Simulation summary

Mg6NPSb2 in #225, in the Mg6NPBi2 lattice by DFT (r2SCAN) => calculated band gap 1.1 eV
Cu-Au-Sn compound CuAu4Sn in #12 by DFT (r2SCAN) (remark: doubtful: the cell and its end members may not have kept one structure) => energy of mixing from Cu5Sn and Au5Sn in the C2/m structure -25.28 meV/atom
distrontium cuprate in #71, (001) plane strained biaxially by +1.2% by DFT (r2SCAN) (remark: without LO-TO splitting) => highest zone-center phonon 500 cm⁻¹
antimony sulfobromide in #156 by rev-vdW-DF2 => formation energy -0.6 eV per atom
hafnium ruthenium iridium silicide (HfRuIrSi2) in #119 by hybrid DFT (HSE06) => elastic constant C33 402.9 GPa, elastic constant C44 89.81 GPa, Poisson's ratio (Hill average) 0.290, longitudinal speed of sound in a polycrystal 5.697 km/s, transverse speed of sound in a polycrystal 3.099 km/s, elastic Debye temperature 415.3 K
V-Al-Zn compound V6AlZn in #200 by MACE-MPA-0 (machine-learned potential) => formation energy -0.1 eV per atom
Al-Au-Cu compound AlAu2Cu9 in #164 by EAM (force field) => lowest optical phonon at the zone centre (negative if imaginary) 53.16 cm⁻¹
barium copper silicide (BaCuSi) in #194 by DFT-PBEsol => formation energy -0.3 eV per atom
SnGeSi6 in #6 by r²SCAN50+SOC (remark: doubtful) => calculated band gap 2.3 eV
Mg-Sc-Zn compound MgScZn in #189 by DFT (r2SCAN) => formation energy -0.3 eV per atom
SnK2BaS2Se2 in #5 by PET-OMAD-S (machine-learned potential) => volume 33 Å³ per atom
lithium niobite in #160 by DFT (r2SCAN) => static dielectric constant 15
V-Ta-Sn compound V2TaSn in #63, (001) plane strained biaxially by -0.75% by BLYP => density of states within about 0.2 eV of the Fermi level 0.898 states/eV per atom
Ti8Fe2ZnCd in I4/mmm, -0.75% uniaxial strain along [001] by DFT (r2SCAN) => lattice constant a 4.190 Å, lattice constant c 21.29 Å, density 5.976 g/cm³, mean distance to the nearest neighbour 2.695 Å, shortest distance from Fe to its first shell of neighbours 2.554 Å, longest distance from Fe to its first shell of neighbours 2.556 Å
magnesium cadmium zinc sulfide (MgCd2Zn2S5) in #44, (001) plane strained biaxially by -1% by DFT (r2SCAN) => lowest optical phonon at the zone centre (negative if imaginary) 41.75 cm⁻¹
Ba-Pt-Pb compound BaPtPb3 in #107 by MACE-MPA-0 (machine-learned potential) => volume 31 Å³ per atom
Ta-Hf compound Ta2Hf5 in #139 by DFT (r2SCAN) => volume 21 Å³ per atom
BaMgSF2 in P4mm by PET-MAD-S 1.6 (machine-learned potential) => formation energy -3.2 eV per atom
Y-Ag-Au-In compound Y3AgAuIn in #139 by LAK => density of states within about 0.4 eV of the Fermi level 0.620 states/eV per atom
wurtzite InN in P63mc, -1.6% uniaxial strain along [11-20] by vdW-DF2 => volume 17 Å³ per atom; vs measured: unstrained InN (P63mc): volume = 15.39 Å³/atom (diffraction)
Hf2PdSi2 in Immm, at 4.5 GPa by DFT (r2SCAN) => lattice constant a 3.762 Å, lattice constant b 5.326 Å, lattice constant c 8.021 Å, density 10.74 g/cm³, mean distance to the nearest neighbour 2.513 Å, shortest distance from Si to its first shell of neighbours 2.327 Å
Mg-Y-Co compound MgY2Co2 in #71, under 1.5 GPa by PET-OMat-S (machine-learned potential) => lowest optical phonon at the zone centre (negative if imaginary) 124.3 cm⁻¹
V-Cu compound VCu5 in #65 by hybrid DFT (HSE06) (remark: not the ground state; doubtful: the cell isn't fully relaxed) => volume 13 Å³ per atom
LaTiTaO6 in P-31c, +1% biaxial strain in the (0001) plane, other dimensions held by DFT (r2SCAN) => energy relative to the unstrained cell 3.544 meV/atom, mean in-plane stress, positive in tension 4.107 GPa